DFT results

At the PBE level, β-copper(II) diphosphate [C2/m, No. 12] shows a smallest interatomic separation of 1.525 angstrom.
At the LDA+SOC level, Cd substituting for Ag (next to 10 Ag and 2 Cu) in Ag4Cu3Al [Pmm2] (25% Cd) shows a density of states within about 0.4 eV of the Fermi energy of 0.307 states/eV per atom.
According to PBE, SrCa2F6 [Immm, No. 71] has a volume per atom of 15 Å³ per atom.
According to r²SCAN, Cd5S4Se [Imm2, No. 44] has a cell parameter a of 4.196 angstrom, a unit-cell edge length b of 20.99 angstrom, a c-axis length of 5.929 angstrom, a crystal density of 4.893 g/cc, an average nearest-neighbor distance ⟨d_NN⟩ of 2.556 angstrom and a mean Cd–neighbor distance (4 nearest neighbors) of 2.570 angstrom.
At the PBEsol level, the (100) surface of VNbO4 [P-421m] (7.0 Å film) shows a surface energy σ of 1.1 J m-2.
Measurements on the (110) surface of GaP (F-43m) find an ionisation energy of 6.01 eV ((110) face). At the PBE level, zinc-blende gallium monophosphide(110) (3.9 Å thick film) shows a valence band maximum below the vacuum level of 5.6 eV.
At the MACE-MPA-0 (machine-learned potential) level, Cd2Hg3ZnTe6 [Cm] shows a bulk modulus B_0 of 35 GPa.
At the r²SCAN level, RuRh(11-20) [R-3m, No. 166] (6.7 Å thick film) (remark: doubtful: it includes the strain energy of another functional's geometry) shows a surface energy σ of 2.8 J m-2.
At the EAM (force field) level, AgCuAl2(11-20) [R3m, No. 160] (4.3 Å thick film) shows a surface energy σ of 1.3 J m-2.
According to PBEsol, a neutral Ir-on-Mo antisite in MoIr [P-6m2] (36-atom cell, Mo-rich) has an energy of formation of 0.1 eV.
According to PET-OMat-S (machine-learned potential), Al2GaP2As(010) [Imm2, No. 44] (11.7 Å thick film) has a surface energy σ of 0.9 J m-2.
Experimentally, bulk CdSnP2 (chalcopyrite, I-42d) has a band gap of 1.17 eV (direct, lowest interband transition A). According to optB88-vdW, the (110) surface of chalcopyrite CdSnP2 [I-42d] (8.3 Å film) has a calculated VBM–CBM gap of 0.9 eV.
According to PBEsol, TiNbO4(100) [I-4m2, No. 119] (5.9 Å thick film) has a surface energy σ of 0.8 J m-2.
At the PBEsol level, a Zn-for-Ga substitution in InGaBi2 [P-4m2, No. 115] (12.5% Zn doping) shows a density of states within about 0.4 eV of the Fermi energy of 0.394 states/eV per atom.
At the MACE-MPA-0 (machine-learned potential) level, GeSiN2O(001) [P2_1, No. 4] (14.4 Å thick film) shows a surface energy σ of 1.4 J m-2.
In experiments on the (110) surface of ZnSe (F-43m), the surface energy is 0.6 J/m² ((110) face, fracture energy, fracture experiments). At the PBEsol level, zinc-blende ZnSe(110) [F-43m, No. 216] (4.0 Å thick film) shows a surface energy σ of 0.3 J m-2.
At the PBEsol level, PtTe(10-11) [R-3m, No. 166] (13.5 Å thick film) shows a work function of 4.7 eV.
At the r²SCAN level, an ultrathin sheet of WSeTe [P-3m1, No. 164] (N = 4 layers) shows a calculated VBM–CBM gap of 0.4 eV.
At the PET-OMAD-S (machine-learned potential) level, lanthanum monosulphide [I4/mmm, No. 139] shows a highest zone-center phonon frequency of the computed cell of 236.2 cm-1.
According to PBEsol, YTeCl(11-20) [P6_3mc, No. 186] (4.2 Å thick film) has a calculated smallest direct gap of 1.925 eV.
In the lab, ZnIn2S4 (Fd-3m) shows a band gap of 2.4 eV (spinel, 80 K, photoluminescence and resonant Raman). At the r²SCAN level, spinel zinc thioindate shows a calculated VBM–CBM gap of 1.9 eV.
At the PBEsol level, In3GaO6 [R3] shows a mixing enthalpy with respect to R-3c In2O3 and R-3c Ga2O3 of 19.21 meV per atom.
At the vdW-DF-C09 level, TiGeSi(010) [Imm2, No. 44] (8.7 Å thick film) shows a density of states within about 0.2 eV of the Fermi energy of 0.438 states/eV per atom.
According to r²SCAN, Pt2Ge3 [Pnma] (remark: doubtful: it includes the strain energy of another functional's geometry) has an E_f of -0.4 eV atom⁻¹.
According to PBEsol, Mg5HgSTe2Se3 [Cm, No. 8] has an E_f of -0.9 eV atom⁻¹.
At the PBEsol level, a Ga-for-Si substitution (next to 2 As and 2 P) in Be2Si2As3P [Pm, No. 6] (substitution level 1/8) shows a cell parameter a of 6.459 angstrom, a unit-cell edge length b of 3.721 angstrom, a c-axis length of 6.443 angstrom, a ⟨d⟩ from the doped site to its 4 NNs of 2.413 angstrom and a ΔV_atom/V_atom of 0.587 %.
At the r²SCAN level, the (110) surface of PbSnTe2 [P4/mmm] (12.7 Å film) shows a valence band maximum below the vacuum level of 4.3 eV.
According to r2SCAN+D3(BJ), Cu2IBr [P-4m2, No. 115] (remark: doubtful: it includes the strain energy of another functional's geometry) has a mixing enthalpy with respect to F-43m CuI and F-43m CuBr of 8.852 meV per atom.
According to LDA, Pt2S2SeTe(010) [Cm, No. 8] (5.6 Å thick film) has a surface energy σ of 1.1 J m-2.
According to r2SCAN+rVV10, an ultrathin sheet of α-divanadium pentoxide (1L) has a valence band maximum below the vacuum level of 9.2 eV.
Experimentally, GeSe (orthorhombic layered, Pnma) has an ionisation energy of 5.48 eV (XPS). According to rev-vdW-DF2, an ultrathin sheet of orthorhombic germanium(II) selenide (N = 4 layers) has a valence band maximum below the vacuum level of 4.7 eV.
At the MACE-MPA-0 (machine-learned potential) level, CdZn4S4Te [R3m, No. 160] shows a volume per atom of 23 Å³ per atom.